Calculated properties

IrPdNi2Si4 (space group Pm) by SCAN => density of states within about 0.2 eV of the Fermi energy 0.258 states/eV per atom
HAsTe3 (space group R-3), at 1 GPa by DFT-LDA => density of states within about 0.2 eV of the Fermi energy 0.454 states/eV per atom
PdPtSbBi (space group P3m1), under +3.6% shear between [11-20] and [0001] by GGA-PBE => density of states within about 0.2 eV of the Fermi energy 0.554 states/eV per atom, avg. Fermi velocity v_F 6.967 10⁵ m/s, strain energy per atom 2.663 meV per atom, shear component of the stress tensor 1.040 GPa
VNb2CN2 (space group P-3m1) by GGA-PBE => density of states within about 0.2 eV of the Fermi energy 0.644 states/eV per atom, spin polarization near E_F 20.91 %, largest single-site spin moment (m_max) 0.603 μ_B, Drude plasma energy ħω_p averaged over directions 6.302 eV, ω_p (basal plane) 6.316 eV, free-carrier plasma energy in the c direction 6.275 eV
B2 MgLa, -3% equibiaxial strain in (001), other strain components zero by GGA-PBE => density of states within about 0.2 eV of the Fermi energy 0.997 states/eV per atom, avg. Fermi velocity v_F 3.806 10⁵ m/s, mean in-plane normal stress in the tension-positive convention -2.570 GPa
Fe2PtNi (space group Pmm2), -1.5% equibiaxial strain in (010), other strain components zero by r²SCAN => density of states within about 0.2 eV of the Fermi energy 0.787 states/eV per atom, avg. Fermi velocity v_F 3.305 10⁵ m/s, spin polarization near E_F -65.91 %, largest single-site spin moment (m_max) 2.968 μ_B
CoAl4 (space group Ccce), using the PdAl4 cell parameters by GGA-PBEsol => density of states within about 0.2 eV of the Fermi energy 0.648 states/eV per atom
TiPtS2Se2 (space group P-3m1), +3% equibiaxial strain in (0001), other strain components zero by GFN1-xTB (tight binding) (remark: doubtful: it relaxed to a cell whose proportions differ from the given one's by over 8%) => density of states within about 0.2 eV of the Fermi energy 0.766 states/eV per atom, strain energy per atom 13.06 meV per atom, mean in-plane normal stress in the tension-positive convention 3.830 GPa
AgIn (space group R-3m) by PBEsol+SOC => density of states within about 0.2 eV of the Fermi energy 0.373 states/eV per atom
PrCuAl3 (space group I4mm), +0.75% shear strain between [110] and [001] by GGA-PBEsol => density of states within about 0.2 eV of the Fermi energy 1.761 states/eV per atom, spin polarization near E_F 82.31 %, largest single-site spin moment (m_max) 1.930 μ_B, strain energy per atom -1.824 meV per atom, shear component of the stress tensor 0.441 GPa
BaSrZrNbO6 (space group P4mm), +1.2% isotropic strain within the (100) plane by DFT-LDA => density of states within about 0.2 eV of the Fermi energy 0.229 states/eV per atom
MoSnSe4, freestanding sheet by GGA-PBEsol => density of states within about 0.2 eV of the Fermi energy 0.552 states/eV per atom
bcc iron by optB86b-vdW => density of states within about 0.2 eV of the Fermi energy 0.974 states/eV per atom, avg. Fermi velocity v_F 4.074 10⁵ m/s, spin polarization near E_F 44.45 %, arithmetic mean of the Voigt and Reuss shear moduli 94.02 GPa, E_VRH 244.5 GPa, stiffness matrix element C11 298.1 GPa [measured: shear modulus 81 GPa (industrial pure iron), Young's modulus 212 GPa (polycrystal, 293 K, flexural resonance), C11 226 GPa (α, 298 K)]
VSe2, sheet, -3% uniaxial strain along a shortest lattice vector by GGA-PBE => density of states within about 0.2 eV of the Fermi energy 0.499 states/eV per atom, spin polarization near E_F -12.76 %, largest single-site spin moment (m_max) 0.654 μ_B, strain energy per atom 6.853 meV per atom, uniaxial stress (tension positive) -2.116 N/m
ScCo4Si (space group P-6m2), +2.4% biaxial strain in the (0001) plane by GGA-PBE => density of states within about 0.2 eV of the Fermi energy 1.123 states/eV per atom, spin polarization near E_F -62.38 %, largest single-site spin moment (m_max) 1.537 μ_B, strain energy per atom 10.85 meV per atom, mean in-plane normal stress in the tension-positive convention 5.790 GPa
TaNbAsP (space group Pmm2), +1.5% isotropic strain within the (001) plane by GGA-PBEsol (remark: doubtful) => density of states within about 0.2 eV of the Fermi energy 0.103 states/eV per atom
Fe5Co3 (space group Im-3m) by r2SCAN+rVV10 => density of states within about 0.2 eV of the Fermi energy 0.234 states/eV per atom, spin polarization near E_F 11.87 %, largest single-site spin moment (m_max) 2.852 μ_B
ZrSSe (space group R3m) by DFT-LDA => density of states within about 0.2 eV of the Fermi energy 0.188 states/eV per atom, avg. Fermi velocity v_F 1.843 10⁵ m/s
MoRu2Ir2Al4 (space group P3m1) by GGA-PBEsol => density of states within about 0.2 eV of the Fermi energy 0.766 states/eV per atom
TaReS4 (space group P-6m2), at 6 GPa by DFT-LDA => density of states within about 0.2 eV of the Fermi energy 0.699 states/eV per atom
VPS4, freestanding sheet by r2SCAN+rVV10 => density of states within about 0.2 eV of the Fermi energy 0.311 states/eV per atom
PbSrRu2O6 (space group Fm-3m) by vdW-DF-cx => density of states within about 0.2 eV of the Fermi energy 0.530 states/eV per atom, spin polarization near E_F 13.05 %, largest single-site spin moment (m_max) 1.086 μ_B
Ti4NbN5 (space group R-3m), +0.8% uniaxial deformation along [0001] by WC => density of states within about 0.2 eV of the Fermi energy 0.422 states/eV per atom
hcp zinc (space group P63/mmc), +2% uniaxial deformation along [0001] by TPSS => density of states within about 0.2 eV of the Fermi energy 0.195 states/eV per atom